First-principles data

Within RPA, FeAl in Pm-3m (on the r2SCAN structure) is found to have an E_form of -0.26 eV per atom. Measurements on it find a formation enthalpy of -50 kJ/mol (thermochemical measurement). filled skutterudite CeRu4Sb12 was studied in DFT-LDA, where its E_form equals -0.34 eV per atom. Within vdW-DF2, Co2TiSi in Fm-3m is found to have an E_form of -0.48 eV per atom. As measured, it has a formation enthalpy of -245.6 kJ/mol, or -0.6364 eV/atom (powder, 298 K, high-temperature direct synthesis calorimetry). rhombohedral LaAlO3 in R-3c was studied in B3LYP, where its E_form equals -3.61 eV per atom. Measurements on it find a formation enthalpy of -1801.6 kJ/mol (perovskite, 298 K). CdCl2-type NiCl2 (at the r2SCAN+U+rVV10 geometry) was studied in RPA (remark: from ferromagnetic fcc Ni and Cl₂ molecules), where its E_form equals -0.97 eV per atom. Experimentally, NiCl2 (R-3m) has a formation enthalpy of -305 kJ/mol (trigonal, 298 K). Within revTPSS, CsInCl3 in I4/m is found to have an E_form of -1.50 eV per atom. Within r²SCAN, monoclinic Li2In2GeS6 in Cc is found to have an E_form of -0.93 eV per atom. altaite (PbTe) was studied in HSEsol, where its E_form equals -0.45 eV per atom. When it is measured, the formation enthalpy is -70.7 kJ/mol (298 K). cubic Mg3Al2Si3O12 in Ia-3d was studied in r2SCAN0, where its E_form equals -3.18 eV per atom. Measurements on Mg3Al2Si3O12 (Ia-3d) find a formation enthalpy of -6285 kJ/mol (pyrope, 298.15 K). Within HSE06+D3, tetragonal SrC2 in I4/mmm is found to have an E_form of -0.04 eV per atom. Experiment gives SrC2 (I4/mmm) a formation enthalpy of -75 kJ/mol (tetragonal, 298.15 K). Within GGA-PBE, filled skutterudite LaFe4Sb12 is found to have an E_form of -0.21 eV per atom. Within HSE, cubic UO in Fm-3m is found to have an E_form of -2.61 eV per atom. Within revPBE+D3, orthorhombic NaGe3P3 in Pmc21 is found to have an E_form of -0.17 eV per atom. Within vdW-DF2, Ti2GaN in P63/mmc is found to have an E_form of -1.08 eV per atom. Within vdW-DF3-opt2, monazite CePO4 is found to have an E_form of -3.09 eV per atom. Measurements on CePO4 (P21/c) find a formation enthalpy of -1942.6 kJ/mol (monazite, 298 K). Within DFT-LDA, InSb is found to have an E_form of -0.09 eV per atom. Experiment gives it a formation enthalpy of -30.5 kJ/mol (298.15 K).